Computed values

formula  space group  method  mean atomic volume [Å3/atom]  measured
Y5Ni6In11  Cmmm  DFT-r2SCAN  20  -
MnFeIr4Ga2  P4/mmm  DFT-r2SCAN  14  -
Ni(UO2)2(AsO4)2·12H2O  P-1  r2SCAN+U+rVV10  10  volume = 10.63 Å³/atom (diffraction)
K3InF7  Cm  DFT-r2SCAN  17  -
K3CdPu2O9  Cm  r2SCAN+U  15  -
CsPdNpSe3  Cmcm  r2SCAN+rVV10  29  -
SrCuHgF6  C2  DFT-r2SCAN  15  -
PdC10N2H8I2Cl2  P-1  r2SCAN+rVV10  13  volume = 13.85 Å³/atom (150 K, diffraction)
Li4Bi2O5  P-1  DFT-r2SCAN  13  -
Ba5Sr2Nb3O15  I4  DFT-r2SCAN  16  -
YZr2Ga  Cmcm  DFT-r2SCAN  24  -
Y3Pt2Sn4  C2/m  DFT-r2SCAN  25  -
YCo2Al2  I4/mmm  DFT-r2SCAN  16  -
C21H16N2O  Cc  r2SCAN+rVV10  9  -
La3IrZn  Fmmm  DFT-r2SCAN  27  -
TlUSe2Cl  P21/m  r2SCAN+rVV10  31  -